Crystal, Space group, System, Functional, Remark, Result, experiment
Al2InGaO6, #146, -, LAK, -, computed smallest valence-to-conduction band gap at the same k-point 4.265 eV, -
Cd2Sn2S3Se, #8, -, DFT (PBEsol), -, volume per atom 22.4 Å3/atom, -
RuAl2, I4/mmm, at 20 GPa, PET-OMat-S (machine-learned potential), without LO-TO splitting, ω_max(Γ) 491 cm-1, -
gray antimony (Sb), -, -, SevenNet-0 (machine-learned potential), without LO-TO splitting, ω_max(Γ) 136 cm-1, "highest zone-centre phonon = 150.8 cm⁻¹ (single crystal, 290 K, femtosecond pump-probe reflectivity)"